Simulation summary

crystal	space group	case	method	remark	result	lab value
Li2ZnSiSe2Te2	C2	-	WC	-	average volume per atom 25 A^3/atom	-
Sb2GeO5	Cmc2_1	-	r²SCAN	doubtful	orientationally averaged effective hole mass (harmonic average) 1.817 m0	-
GdPdTl	P-62m	(10-10) surface, 13.3 Å thick film	GGA-PBEsol	-	electronic DOS in a window of about ±0.2 eV centered on the Fermi energy 0.903 states/eV per atom; spin polarization around the Fermi energy -21.93 %; largest single-site spin moment (m_max) 6.996 μ_B	-
Ta2NbFe8Ga	P3m1	-	GGA-PBEsol	doubtful	electronic DOS in a window of about ±0.4 eV centered on the Fermi energy 1.196 states/eV per atom; spin polarization around the Fermi energy -3.47 %; largest single-site spin moment (m_max) 1.191 μ_B	-
SrCaPd2CuGe3	P1	-	vdW-DF2	doubtful: it includes the strain energy of another functional's geometry	enthalpy of formation -0.5 eV/atom	-
Bi5Se8	F-43m	-	LDA	without LO-TO splitting	top zone-centre optical mode 171 cm⁻¹	-
In4Ga2Te3Se3	Cm	-	r2SCAN+D3(BJ)	-	average volume per atom 31 A^3/atom	-
BaSe3	Cmcm	-	r²SCAN	-	average volume per atom 34 A^3/atom	BaSe3 (P-421m): volume 28.15 Å³/atom (diffraction)
Sr2Au3AgAl4	C222	Cd on the Al site (Cd_Al) (site 3 of 3), 1-in-12 replacement	GGA-PBEsol	-	electronic DOS in a window of about ±0.4 eV centered on the Fermi energy 0.474 states/eV per atom	-
Ba2Ir3O9	I23	La on the Ba site (La_Ba), 1-in-4 replacement	r2SCAN+SOC	-	electronic DOS in a window of about ±0.4 eV centered on the Fermi energy 0.469 states/eV per atom	-
C15 ZrCo2	Fd-3m	-	PBEsol+DMFT	-	largest persistent d-electron local moment in the paramagnet 0.234 μ_B; largest instantaneous d-shell magnetic moment 1.478 μ_B	-
Ti5Cr	Cmmm	(100) surface, 6.7 Å thick film	GGA-PBEsol	-	γ_surf 2.1 J/m^2	-